DFT results

When CdHf2Mo (P4/mmm) is calculated with PET-MAD-S 1.6 (machine-learned potential), the elastic stiffness coefficient c44 is 65.75 GPa, the ν_H is 0.298, the polycrystalline longitudinal sound velocity is 4.004 km/s, the transverse elastic wave velocity in the polycrystal is 2.148 km/s and the Debye temperature derived from elastic moduli is 263.8 K.
When NiRhF6 (P312) is calculated with PET-OMat-S (machine-learned potential), the elastic stiffness coefficient c44 is 47.48 GPa, the ν_H is 0.275, the polycrystalline longitudinal sound velocity is 4.880 km/s, the transverse elastic wave velocity in the polycrystal is 2.719 km/s and the Debye temperature derived from elastic moduli is 393.4 K.
We ran PET-OMat-S (machine-learned potential) on LiNbO3-type O3TiZn and found that its elastic stiffness coefficient c44 is 54.26 GPa, its ν_H is 0.331, its polycrystalline longitudinal sound velocity is 7.057 km/s, its transverse elastic wave velocity in the polycrystal is 3.545 km/s and its Debye temperature derived from elastic moduli is 537.9 K.
When Al5Co2Pt2Rh (P4/mmm) is calculated with HISS (remark: doubtful), the elastic stiffness coefficient c44 is 110.9 GPa, the ν_H is 0.292, the polycrystalline longitudinal sound velocity is 5.479 km/s, the transverse elastic wave velocity in the polycrystal is 2.970 km/s and the Debye temperature derived from elastic moduli is 417.9 K.
When IrLiO6Sn2 (R3) is calculated with MACE-MPA-0 (machine-learned potential), the elastic stiffness coefficient c44 is 61.22 GPa, the ν_H is 0.275, the polycrystalline longitudinal sound velocity is 4.893 km/s, the transverse elastic wave velocity in the polycrystal is 2.725 km/s and the Debye temperature derived from elastic moduli is 397.0 K.
When F6InMoNa (P312) (on the lattice of NaInTiF6) is calculated with DFT (PBEsol), the elastic stiffness coefficient c44 is 12.78 GPa, the max. atomic spin moment m_s is 1.671 μB, the ν_H is 0.359, the polycrystalline longitudinal sound velocity is 3.138 km/s, the transverse elastic wave velocity in the polycrystal is 1.473 km/s and the Debye temperature derived from elastic moduli is 192.4 K.
We ran DFT (PBEsol) on InAgSe2 (P-421m) and found that its elastic stiffness coefficient c44 is 7.92 GPa, its ν_H is 0.387, its polycrystalline longitudinal sound velocity is 3.258 km/s, its transverse elastic wave velocity in the polycrystal is 1.399 km/s and its Debye temperature derived from elastic moduli is 165.5 K. In the lab, InAgSe2 (chalcopyrite, I-42d) shows a Debye temperature of 138 K (single crystal). In the lab, InAgSe2 (tetragonal chalcopyrite, I-42d) shows a longitudinal speed of sound of 3.296 km/s (ceramic, ultrasonic resonance interference) and a transverse speed of sound of 1.515 km/s (ceramic, ultrasonic resonance interference).
We ran MACE-MPA-0+D3(BJ) (machine-learned potential) on ordered SnTe0.25S1.75 (P3m1) and found that its elastic stiffness coefficient c44 is 12.31 GPa and its ν_H is 0.245.
We ran rVV10 on Fe3S4 (R-3m) (on the lattice of Bi3S4) and found that its elastic stiffness coefficient c44 is 2.16 GPa and its max. atomic spin moment m_s is 2.670 μB. Experiment gives unstrained Fe3S4 (Fd-3m) an ordered moment of 3.25 μB (for Fe, 10 K, neutron powder diffraction).
We ran MACE-MPA-0 (machine-learned potential) on ordered Cs0.5Li0.5In2Bi (P3m1) and found that its elastic stiffness coefficient c44 is 4.69 GPa, its ν_H is 0.392, its polycrystalline longitudinal sound velocity is 1.814 km/s, its transverse elastic wave velocity in the polycrystal is 0.764 km/s and its Debye temperature derived from elastic moduli is 78.97 K.
We ran MACE-MPA-0 (machine-learned potential) on Mn2N (P-31m) and found that its elastic stiffness coefficient c44 is 85.53 GPa, its ν_H is 0.182, its polycrystalline longitudinal sound velocity is 5.479 km/s, its transverse elastic wave velocity in the polycrystal is 3.415 km/s and its Debye temperature derived from elastic moduli is 523.6 K.
We ran PET-OMat-S (machine-learned potential) on C3SiTi8 (R-3m) and found that its elastic stiffness coefficient c44 is 20.40 GPa, its ν_H is 0.308, its polycrystalline longitudinal sound velocity is 5.957 km/s, its transverse elastic wave velocity in the polycrystal is 3.139 km/s and its Debye temperature derived from elastic moduli is 425.3 K.
When Mg3Ni (Pm-3m) is calculated with DFT-LDA, the elastic stiffness coefficient c44 is 59.52 GPa, the ν_H is 0.283, the polycrystalline longitudinal sound velocity is 5.802 km/s, the transverse elastic wave velocity in the polycrystal is 3.190 km/s and the Debye temperature derived from elastic moduli is 416.4 K.
When AuK2 (P6/mmm) is calculated with DFT (PBEsol), the elastic stiffness coefficient c44 is 2.72 GPa.
We ran PET-OMat-S (machine-learned potential) on MoNb2Ni (P4/mmm) and found that its elastic stiffness coefficient c44 is 42.91 GPa, its ν_H is 0.369, its polycrystalline longitudinal sound velocity is 5.417 km/s, its transverse elastic wave velocity in the polycrystal is 2.467 km/s and its Debye temperature derived from elastic moduli is 329.7 K.
We ran PET-OMat-S (machine-learned potential) on ordered Cs0.5K0.5ZnSb (P-3m1) and found that its elastic stiffness coefficient c44 is 9.99 GPa, its ν_H is 0.200, its polycrystalline longitudinal sound velocity is 3.246 km/s, its transverse elastic wave velocity in the polycrystal is 1.989 km/s and its Debye temperature derived from elastic moduli is 199.8 K.